First-principles data

r2SCAN run on hexagonal Ti5Si3 finished: volume = 15.3 Å³/atom; vs experimental value: volume 15.57 Å³/atom (diffraction)
r2SCAN run on hexagonal LaNi4Zn (P-6m2) finished: volume = 14.5 Å³/atom
r2SCAN run on rhombohedral AgIrS2 (R3m) finished: volume = 18.5 Å³/atom
r2SCAN run on tetragonal SiP2 (P-42_1m) finished: volume = 21.0 Å³/atom; vs experimental value: SiP2 (Pa-3): volume 15.36 Å³/atom (diffraction)
r2SCAN+D4 run on α-Hg (R-3m), no spin finished: volume = 25.7 Å³/atom; vs experimental value: Hg (R-3m): volume 23.35 Å³/atom (diffraction)
r2SCAN run on tetragonal Sr2In (I4/mmm) finished: volume = 41.0 Å³/atom
r2SCAN run on rhombohedral Ca4SiO6 (R-3c) finished: volume = 11.9 Å³/atom
r2SCAN run on trigonal SnSbTe (P-3m1) finished: volume = 35.0 Å³/atom
r2SCAN run on tetragonal Ti2NbIn (P4/mmm) finished: volume = 18.1 Å³/atom
r2SCAN run on tetragonal Li2Ni4AlSi (P4/mmm) finished: volume = 10.7 Å³/atom
PBEsol run on tetragonal RuOsAu3Al3 (P4mm) finished: volume = 14.8 Å³/atom
r2SCAN run on TiMoBAs (P-3m1) finished: volume = 13.9 Å³/atom
r2SCAN run on orthorhombic RbKPdP2 (Cmcm) finished: volume = 27.1 Å³/atom
PBE run on tetragonal LiZr2In3 (P4/mmm) finished: volume = 20.9 Å³/atom
rev-vdW-DF2 run on rhombohedral SiIBr3 (R3m) finished: volume = 37.6 Å³/atom
r2SCAN run on cubic NaPdCd2 (Fm-3m) finished: volume = 18.9 Å³/atom
rev-vdW-DF2 run on hexagonal NbHS2 (P6_3/mmc) finished: volume = 15.1 Å³/atom
r2SCAN+rVV10 run on triclinic SbAsI4Br2 (P1) finished: volume = 38.0 Å³/atom
HSE06 run on ThSn2O4 (I4/mmm) finished: volume = 17.0 Å³/atom
r2SCAN run on rhombohedral ScTiCuBe3 (R3m) finished: volume = 12.4 Å³/atom
r2SCAN+rVV10 run on monoclinic TeI (C2/m) finished: volume = 40.2 Å³/atom; vs experimental value: volume 37.97 Å³/atom (diffraction)
BEEF-vdW run on cubic BaSrH3 (Pm-3m) finished: volume = 21.2 Å³/atom
r2SCAN+rVV10 run on InAlTe2 (Pmn21) finished: volume = 30.3 Å³/atom
r2SCAN run on NaLiCdO2 (P3m1) finished: volume = 12.4 Å³/atom